First-principles data

We ran DFT (r2SCAN) on CaPbS2 (P4/nmm) and found that its net moment is 0.00 μB/atom.

We ran r2SCAN+U+rVV10 on NiTeO4 (P21/c) and found that its spin polarisation of a current along its best direction is 0.0 %, its largest altermagnetic splitting is 0.00 eV, its mean altermagnetic splitting is 0.000 eV and its lead of the best altermagnetic order over the best other is -5.0 meV per magnetic atom.

When K3Bi8 (P-4m2) is calculated with DFT (r2SCAN), the energy of formation is -0.24 eV/atom.

When LiNbO3 (point group 3m, R3c) is measured, the density is 4.7 g/cm³ (single crystal). When lithium niobate (LiNbO3) (P4_2/mnm) is calculated with DFT (r2SCAN), the density is 2.56 g/cm³, the energy above competing phases is 386 meV/atom and the cohesive energy is 5.72 eV/atom.

We ran r2SCAN+rVV10 on BaBiO2Br (Cmmm) and found that its volume is 23.1 Å³/atom.

We ran DFT (r2SCAN) on YWCo3B4 (P2_1/m) and found that its volume is 10.3 Å³/atom.

When Rb2CoFeO4 (Pc) is calculated with r2SCAN+U, the density is 4.31 g/cm³ and the energy above competing phases is 5 meV/atom.

We ran r2SCAN+rVV10 on Cs2LiAlI6 (Fm-3m) and found that its volume is 38.0 Å³/atom.

We ran hybrid DFT (HSE06) on Ca2OCl2 (P-3m1) and found that its computed band gap is 5.70 eV.

When RbLiSb2O6 (P6_3/mcm) is calculated with r2SCAN+rVV10, the net moment is 0.00 μB/atom.

We ran DFT (r2SCAN) on Rb2Ag(CN)2 (P-1) and found that its volume is 32.1 Å³/atom.

When AgTaCl7 (C2/m) is calculated with r2SCAN+rVV10, the net moment is 0.00 μB/atom.

We ran r2SCAN+rVV10 on Sn16ICl8F55 (Pm) and found that its shear modulus is 22 GPa and its Young's modulus is 53 GPa.

We ran DFT (PBE) on Fe2SbF9 (C2) and found that its density is 3.89 g/cm³, its energy above competing phases is 55 meV/atom and its cohesive energy is 4.10 eV/atom.

When ThZr2O6 (C2/c) is calculated with DFT (r2SCAN), the energy of formation is -3.83 eV/atom.

When C15 ZrCo2 (Fd-3m) is calculated with DFT (PBE), the computed band gap is 0.00 eV.

We ran HSE06+D3 on LiCdI3 (P3m1) and found that its volume is 32.5 Å³/atom.

When sodium manganese trifluoride (NaMnF3) (Pnma) is calculated with r2SCAN+U, the shear modulus is 29 GPa and the Young's modulus is 76 GPa.

When LaPSe (Pnma) is calculated with DFT (PBE), the density is 5.66 g/cm³, the energy above competing phases is 54 meV/atom, the cohesive energy is 4.94 eV/atom and the states at Fermi level is 0.04 per eV per atom.

When K2NaAu3Bi2 (R3m) is calculated with r2SCAN+rVV10, the density is 8.14 g/cm³, the energy above competing phases is 13 meV/atom and the cohesive energy is 2.81 eV/atom.

When AgMgScS3 (Imm2) is calculated with r2SCAN+rVV10, the bulk modulus is 82 GPa.

When MnTcCl6 (R3) is calculated with r2SCAN+rVV10, the density is 3.20 g/cm³, the energy above competing phases is -33 meV/atom and the cohesive energy is 3.56 eV/atom.

When Fe2(NH3)2N3H3 (R32) is calculated with DFT (r2SCAN), the energy of formation is -0.18 eV/atom.

We ran DFT (r2SCAN) on EuSiF6 (P-31c) (remark: the magnetic order is undecided) and found that its largest atomic moment is 6.78 μB, its magnetisation is 0.70 T and its lead of parallel spins over the best other order is 0.0 meV per magnetic atom.

When cesium lithium tungstate (CsLiWO4) (I-4) is calculated with DFT (r2SCAN), the density is 4.46 g/cm³, the energy above competing phases is -25 meV/atom and the cohesive energy is 5.51 eV/atom.

When Gd2Rh11H7 (P4/mmm) is calculated with DFT (r2SCAN), the net moment is 0.00 μB/atom.

When Sr5Co2Fe2O11 (Immm) is calculated with r2SCAN+U, the energy of formation is -2.32 eV/atom.

We ran DFT (r2SCAN) on Mg2AlSi2N5 (Cc) and found that its energy of formation is -1.34 eV/atom.

When ZrV2C2 (P2_12_12) is calculated with DFT (PBE), the density is 6.01 g/cm³, the energy above competing phases is 141 meV/atom, the cohesive energy is 7.04 eV/atom and the states at Fermi level is 0.47 per eV per atom.

In experiments on Ho3Cu4Ge4 (Immm), the volume is 17.33 Å³/atom (diffraction). When Ho3Cu4Ge4 (Immm) is calculated with DFT (r2SCAN), the volume is 17.2 Å³/atom.

We ran r2SCAN+U on BaV2O5(OH) (P1) and found that its energy of formation is -2.49 eV/atom.

When silicon diarsenide (SiAs2) (P-42_1m) is calculated with r2SCAN+rVV10, the computed excess of a free layer's least direct gap over its band gap is 0.24 eV, the depth of a free layer's highest filled level below the vacuum's is 5.85 eV, the step in the vacuum level across a free layer is 0.00 eV, the computed excess of a free layer's band gap over the crystal's is 1.00 eV and the net moment of a free layer is 0 μB per nm².